Calculated properties

Q: What does a learned potential, at 300 K with vibrations, on a structure that the potential relaxed and DFT didn't give for GaCuLi (P-3m1, no. 164)?
A: The volume at 300 K with vibrations by a learned potential is 13.44 Å³ per atom.

Task: estimate the a learned potential, at 300 K with vibrations, on a structure that the potential relaxed and DFT didn't result for TcMgSi (P4/nmm, no. 129).
Answer: volume at 300 K with vibrations by a learned potential 16.84 Å³ per atom

Q: What does a learned potential, at 300 K with vibrations, on a structure that the potential relaxed and DFT didn't give for Mg2Rh2Ge (P4/mbm)?
A: The volume at 300 K with vibrations by a learned potential is 16.39 Å³ per atom.

Task: estimate the a learned potential, at 300 K with vibrations, on a structure that the potential relaxed and DFT didn't result for Os3Zr5N (P6_3/mcm, no. 193).
Answer: volume at 300 K with vibrations by a learned potential 17.07 Å³ per atom

Q: What does a learned potential, at 300 K with vibrations, on a structure that the potential relaxed and DFT didn't give for Bi5TiY3 (P6_3/mcm, no. 193)?
A: The volume at 300 K with vibrations by a learned potential is 27.02 Å³ per atom.

Q: What does a learned potential, at 300 K with vibrations, on a structure that the potential relaxed and DFT didn't give for Sn3ZnZr5 (P6_3/mcm, no. 193)?
A: The volume at 300 K with vibrations by a learned potential is 21.03 Å³ per atom.

Task: estimate the a learned potential, at 300 K with vibrations, on a structure that the potential relaxed and DFT didn't result for Sc2CSb (P63/mmc).
Answer: volume at 300 K with vibrations by a learned potential 17.84 Å³ per atom

Task: estimate the a learned potential, at 300 K with vibrations, on a structure that the potential relaxed and DFT didn't result for Ag2Pd4MgPr2 (C2/m, no. 12).
Answer: volume at 300 K with vibrations by a learned potential 19.33 Å³ per atom

Q: What does a learned potential, at 300 K with vibrations, on a structure that the potential relaxed and DFT didn't give for Nb3Y2Ge4 (P2_1/c, no. 14)?
A: The volume at 300 K with vibrations by a learned potential is 18.71 Å³ per atom.

Task: estimate the a learned potential, at 300 K with vibrations, on a structure that the potential relaxed and DFT didn't result for Zn3CdPdPr (P-6m2, no. 187).
Answer: volume at 300 K with vibrations by a learned potential 18.93 Å³ per atom

Task: estimate the a learned potential, at 300 K with vibrations, on a structure that the potential relaxed and DFT didn't result for Sn3V2Zr3B (P6_3/mcm, no. 193).
Answer: volume at 300 K with vibrations by a learned potential 18.03 Å³ per atom

Task: estimate the a learned potential, at 300 K with vibrations, on a structure that the potential relaxed and DFT didn't result for NiLaGe (Pnma, no. 62).
Answer: volume at 300 K with vibrations by a learned potential 20.04 Å³ per atom

Q: What does a learned potential, at 300 K with vibrations, on a structure that the potential relaxed and DFT didn't give for ZnCdHg4Tm2 (P4/mmm, no. 123)?
A: The volume at 300 K with vibrations by a learned potential is 21.41 Å³ per atom.

Q: What does a learned potential, at 300 K with vibrations, on a structure that the potential relaxed and DFT didn't give for SnNi2Tb (P6_3/mmc, no. 194)?
A: The volume at 300 K with vibrations by a learned potential is 17.70 Å³ per atom.

Q: What does a learned potential, at 300 K with vibrations, on a structure that the potential relaxed and DFT didn't give for Ti2WGe2 (P4/mbm)?
A: The volume at 300 K with vibrations by a learned potential is 15.52 Å³ per atom.

Q: What does a learned potential, at 300 K with vibrations, on a structure that the potential relaxed and DFT didn't give for Ga5Si11As4 (P-4m2, no. 115)?
A: The volume at 300 K with vibrations by a learned potential is 21.24 Å³ per atom.

Q: What does a learned potential, at 300 K with vibrations, on a structure that the potential relaxed and DFT didn't give for Bi2ZnBa2 (Ibam, no. 72)?
A: The volume at 300 K with vibrations by a learned potential is 37.14 Å³ per atom.
As measured, it has a volume of 36.96 Å³/atom (200 K, diffraction).

Task: estimate the a learned potential, at 300 K with vibrations, on a structure that the potential relaxed and DFT didn't result for Al9Os3Y2 (Cmcm, no. 63).
Answer: volume at 300 K with vibrations by a learned potential 16.86 Å³ per atom

Q: What does a learned potential, at 300 K with vibrations, on a structure that the potential relaxed and DFT didn't give for monoclinic MnLiO2?
A: The volume at 300 K with vibrations by a learned potential is 9.29 Å³ per atom.
In the lab, MnLiO2 (Pmmn) shows a volume of 9.23 Å³/atom (diffraction).

Q: What does a learned potential, at 300 K with vibrations, on a structure that the potential relaxed and DFT didn't give for YCoB4 (Pbam)?
A: The volume at 300 K with vibrations by a learned potential is 9.51 Å³ per atom.

Task: estimate the a learned potential, at 300 K with vibrations, on a structure that the potential relaxed and DFT didn't result for Ni2LuYb (Fm-3m, no. 225).
Answer: volume at 300 K with vibrations by a learned potential 17.96 Å³ per atom

Q: What does a learned potential, at 300 K with vibrations, on a structure that the potential relaxed and DFT didn't give for PdLuAs (P6_3mc, no. 186)?
A: The volume at 300 K with vibrations by a learned potential is 18.81 Å³ per atom.

Q: What does a learned potential, at 300 K with vibrations, on a structure that the potential relaxed and DFT didn't give for Pd3Zr5H (P6_3/mcm, no. 193)?
A: The volume at 300 K with vibrations by a learned potential is 17.57 Å³ per atom.

Q: What does a learned potential, at 300 K with vibrations, on a structure that the potential relaxed and DFT didn't give for Pt4BaGe12 (Im-3, no. 204)?
A: The volume at 300 K with vibrations by a learned potential is 19.27 Å³ per atom.

Task: estimate the a learned potential, at 300 K with vibrations, on a structure that the potential relaxed and DFT didn't result for Ni4V5P4 (I4/m, no. 87).
Answer: volume at 300 K with vibrations by a learned potential 11.85 Å³ per atom

Q: What does a learned potential, at 300 K with vibrations, on a structure that the potential relaxed and DFT didn't give for Rh3La4 (I-43d, no. 220)?
A: The volume at 300 K with vibrations by a learned potential is 25.67 Å³ per atom.
Measurements on Rh3La4 (I-43d) find a volume of 25.70 Å³/atom (diffraction).

Q: What does a learned potential, at 300 K with vibrations, on a structure that the potential relaxed and DFT didn't give for NaHoIn6 (Fm-3m)?
A: The volume at 300 K with vibrations by a learned potential is 24.42 Å³ per atom.

Task: estimate the a learned potential, at 300 K with vibrations, on a structure that the potential relaxed and DFT didn't result for RhTeBr (Pnma).
Answer: volume at 300 K with vibrations by a learned potential 23.83 Å³ per atom

Task: estimate the a learned potential, at 300 K with vibrations, on a structure that the potential relaxed and DFT didn't result for InNi3As (P-6m2, no. 187).
Answer: volume at 300 K with vibrations by a learned potential 14.24 Å³ per atom

Task: estimate the a learned potential, at 300 K with vibrations, on a structure that the potential relaxed and DFT didn't result for Al3Ga4Ni3 (Im-3m, no. 229).
Answer: volume at 300 K with vibrations by a learned potential 14.70 Å³ per atom

Q: What does a learned potential, at 300 K with vibrations, on a structure that the potential relaxed and DFT didn't give for SnAuCu (Pnma, no. 62)?
A: The volume at 300 K with vibrations by a learned potential is 18.15 Å³ per atom.

Q: What does a learned potential, at 300 K with vibrations, on a structure that the potential relaxed and DFT didn't give for filled skutterudite Os4CaSb12 (Im-3, no. 204)?
A: The volume at 300 K with vibrations by a learned potential is 23.93 Å³ per atom.